Calculated properties

Ni3TeO6 (nickel orthotellurate) (R3) by r2SCAN → maximum on-site magnetic moment 1.64 μB, magnetization 0.23 T, lowest energy among non-FM spin configurations, referenced to FM -17 meV per magnetic atom [measured: ordered moment 2.03 μB (for Ni, neutron powder diffraction)]
Fe3Sc2Ga3S12 (P63) by r2SCAN (remark: the magnetic order is undecided) → maximum on-site magnetic moment 3.48 μB, magnetization 0.13 T, lowest energy among non-FM spin configurations, referenced to FM -326.9 meV per magnetic atom
copper cobalt fluoride CuCoF6 (C2) by r²SCAN+U → mass density 4.54 g/cc, energy relative to the most stable decomposition products 20 meV atom⁻¹
Cr4NiSb5 (C2) by r2SCAN → mass density 7.11 g/cc, energy relative to the most stable decomposition products 84 meV atom⁻¹, energy of cohesion 3.22 eV per atom, density of states at the Fermi energy 0.44 per eV per atom
intermetallic RbGdPt6Be2 (P6/mmm) by r2SCAN → average volume per atom 21.0 Å^3/atom
potassium platinum oxide KPtO2 (P2/m) by r2SCAN → formation enthalpy -1.05 eV per atom
intermetallic GdMgTl (P-62m) by r2SCAN → mass density 8.26 g/cc, energy relative to the most stable decomposition products -94 meV atom⁻¹, energy of cohesion 3.02 eV per atom, density of states at the Fermi energy 0.12 per eV per atom
lithium lutetium phosphide Li3LuP2 (P-3m1) by r2SCAN → mass density 4.62 g/cc, energy relative to the most stable decomposition products 7 meV atom⁻¹, energy of cohesion 3.76 eV per atom